Computed values

compound & space group & system & method & remark & result & measured \\
\hline
β-TaNO & - & Au$_{Ta}$ center, 1-in-8 replacement & DFT (r2SCAN) & - & unit-cell parameter a 5.027 Å; b lattice parameter 5.010 Å; lattice parameter c 5.223 Å; average distance from the impurity site to the 7 nearest atoms 2.164 Å; ΔV$_{atom}$/V$_{atom}$ 1.571 % & - \\
Al1 In1 Sb2 & #6 & Sn$_{In}$ center (site 3 of 3), 1-in-12 replacement & DFT (r2SCAN) & - & unit-cell parameter a 7.823 Å; b lattice parameter 4.504 Å; lattice parameter c 11.02 Å; average distance from the impurity site to the 4 nearest atoms 2.873 Å; ΔV$_{atom}$/V$_{atom}$ 0.718 % & - \\
Cs2GeF2Cl4 & I4/mmm & - & DFT (r2SCAN) & - & unit-cell parameter a 7.055 Å; lattice parameter c 10.29 Å & - \\
Nb1 Si6 Ti2 & #21 & - & DFT (r2SCAN) & - & unit-cell parameter a 4.744 Å; b lattice parameter 8.188 Å; lattice parameter c 6.570 Å & - \\
C1 Mo4 N4 Ta1 & #156 & P$_{C}$ center, 1-in-4 replacement & DFT (r2SCAN) & - & unit-cell parameter a 2.913 Å; lattice parameter c 14.26 Å; average distance from the impurity site to the 6 nearest atoms 2.300 Å; ΔV$_{atom}$/V$_{atom}$ 2.111 % & - \\
Ca2 Nb2 O7 & #227 & Rh$_{Nb}$ center, 1-in-8 replacement & DFT (r2SCAN) & - & unit-cell parameter a 10.40 Å; average distance from the impurity site to the 6 nearest atoms 1.952 Å; ΔV$_{atom}$/V$_{atom}$ -0.932 % & - \\
Pd3 Si1 Sr1 & #129 & - & DFT (r2SCAN) & - & unit-cell parameter a 5.992 Å; lattice parameter c 5.272 Å & - \\
Pt6 Sc1 Zn1 & #123 & - & DFT (r2SCAN) & - & unit-cell parameter a 3.943 Å; lattice parameter c 7.844 Å & - \\
Ba1 C1 F2 O3 Zn1 & #176 & - & DFT (r2SCAN) & - & unit-cell parameter a 4.852 Å; lattice parameter c 9.816 Å & a = 4.852, c = 9.854 Å (diffraction) \\
MgZr2Pt & P4mm & - & DFT (r2SCAN) & - & unit-cell parameter a 3.335 Å; lattice parameter c 7.249 Å & - \\
Ga1 In1 N4 Sc2 & #47 & - & DFT (r2SCAN) & - & unit-cell parameter a 3.144 Å; b lattice parameter 4.529 Å; lattice parameter c 6.324 Å & - \\
As2 B5 N3 & #8 & Al$_{B}$ center (site 3 of 5), x_Al = 10% & DFT (r2SCAN) & - & unit-cell parameter a 9.842 Å; b lattice parameter 2.750 Å; lattice parameter c 7.560 Å; average distance from the impurity site to the 2 nearest atoms 1.881 Å; ΔV$_{atom}$/V$_{atom}$ 4.912 % & - \\
ScOI & - & N substituting for O (site 2 of 2) in a sheet, 1 in 8 & DFT (r2SCAN) & - & unit-cell parameter a 3.814 Å; b lattice parameter 7.311 Å; thickness between the outermost atoms 6.593 Å; average distance from the impurity site to the 4 nearest atoms 2.053 Å; areal strain based on area per atom -0.227 % & - \\
Al3 As6 B1 Ga2 & #8 & Cd$_{Al}$ center (site 3 of 3), 1-in-18 replacement & DFT (r2SCAN) & - & unit-cell parameter a 20.34 Å; b lattice parameter 3.895 Å; lattice parameter c 6.842 Å; average distance from the impurity site to the 4 nearest atoms 2.602 Å; ΔV$_{atom}$/V$_{atom}$ 0.421 % & - \\
Al7 As2 P5 & #160 & - & DFT (r2SCAN) & - & unit-cell parameter a 3.915 Å; lattice parameter c 67.09 Å & - \\
L12 NbRu3 & Pm-3m & Lu substituting for Nb, 1 in 8 & DFT (r2SCAN) & - & unit-cell parameter a 3.886 Å; average distance from the impurity site to the 12 nearest atoms 2.824 Å; ΔV$_{atom}$/V$_{atom}$ 1.123 % & - \\
Ir1 Rh3 & #139 & - & DFT (r2SCAN) & - & unit-cell parameter a 3.808 Å; lattice parameter c 7.624 Å; ρ 15.05 g/cm^3; ⟨d$_{NN}$⟩ 2.693 Å; minimum interatomic distance 2.693 Å & - \\
211 MAX phase Ti$_2$AlC & - & Pb$_{Ti}$ center, 1-in-16 replacement & DFT (r2SCAN) & - & unit-cell parameter a 3.073 Å; lattice parameter c 13.83 Å; average distance from the impurity site to the 3 nearest atoms 2.523 Å; ΔV$_{atom}$/V$_{atom}$ 2.036 % & - \\
Na3 Nb1 S2 Se2 & #42 & Bi$_{Se}$ center, 1-in-8 replacement & DFT-PBEsol & - & unit-cell parameter a 9.280 Å; b lattice parameter 11.00 Å; lattice parameter c 7.643 Å; avg. dopant–NN distance 2.769 Å; ΔV$_{atom}$/V$_{atom}$ 2.715 % & - \\
PdRhSe3 & R-3 & - & DFT (r2SCAN) & - & unit-cell parameter a 6.391 Å; lattice parameter c 16.78 Å & - \\
PbSnO3 & P4mm & - & DFT-PBEsol & - & unit-cell parameter a 4.078 Å; ρ 9.034 g/cm^3; ⟨d$_{NN}$⟩ 2.137 Å; average distance d$_{avg}$ from Sn to the 5 nearest atoms 2.045 Å & PbSnO3 (phase not stated): density = 8.1 g/cm³ \\
As1 In6 N1 P4 & #156 & - & DFT (r2SCAN) & - & unit-cell parameter a 4.100 Å; lattice parameter c 20.13 Å & - \\
Ba1 Ge2 Pd1 & #166 & - & DFT (r2SCAN) & - & unit-cell parameter a 4.307 Å; lattice parameter c 17.85 Å & - \\
fluorite-type PtSn$_2$ & - & - & DFT (r2SCAN) & - & unit-cell parameter a 6.484 Å; ρ 10.54 g/cm^3; ⟨d$_{NN}$⟩ 2.808 Å; minimum interatomic distance 2.808 Å & a = 6.433 Å \\
NaGaO2 & I-42d & Mg substituting for Na, 1 in 8 & DFT (r2SCAN) & - & unit-cell parameter a 5.079 Å; lattice parameter c 7.973 Å; average distance from the impurity site to the 4 nearest atoms 2.079 Å; ΔV$_{atom}$/V$_{atom}$ -0.155 % & - \\
Pd2 Si2 U1 & #69 & Cd$_{Pd}$ center, 1-in-12 replacement & DFT-PBEsol & - & unit-cell parameter a 5.683 Å; b lattice parameter 5.677 Å; lattice parameter c 10.30 Å; average distance from the impurity site to the 4 nearest atoms 2.575 Å; ΔV$_{atom}$/V$_{atom}$ 1.366 % & - \\
Ga2Al4AsSb5 & P3m1 & - & DFT (r2SCAN) & - & unit-cell parameter a 4.303 Å; lattice parameter c 21.04 Å & - \\
Pd3Ni7 & C2/m & - & DFT (r2SCAN) & - & unit-cell parameter a 13.11 Å; b lattice parameter 3.638 Å; lattice parameter c 5.142 Å; ρ 10.10 g/cm^3; ⟨d$_{NN}$⟩ 2.528 Å; ∠(a, c) of the conventional cell 101.8 ° & - \\
In7GaSe5S3 & Pm & - & r2SCAN+D3(BJ) & - & unit-cell parameter a 9.497 Å; b lattice parameter 3.927 Å; lattice parameter c 12.29 Å; ρ 5.091 g/cm^3; ⟨d$_{NN}$⟩ 2.542 Å; ∠(a, c) of the conventional cell 103.8 ° & - \\
HfTi3C2N2 & Pmmm & - & DFT (r2SCAN) & - & unit-cell parameter a 3.099 Å; b lattice parameter 4.342 Å; lattice parameter c 6.213 Å & - \\
Al1 Fe4 Hf1 & #216 & vanadium-for-Hf substitution, 1-in-4 replacement & DFT (r2SCAN) & doubtful & unit-cell parameter a 6.815 Å; average distance from the impurity site to the 16 nearest atoms 2.833 Å; ΔV$_{atom}$/V$_{atom}$ -1.202 % & - \\
Cd3 Hg3 Se1 Te5 & #156 & Zn$_{Hg}$ center (next to 1 Se and 3 Te), x_Zn = 16.7% & DFT (r2SCAN) & - & unit-cell parameter a 4.568 Å; lattice parameter c 22.49 Å; average distance from the impurity site to the 4 nearest atoms 2.679 Å; ΔV$_{atom}$/V$_{atom}$ -1.756 % & - \\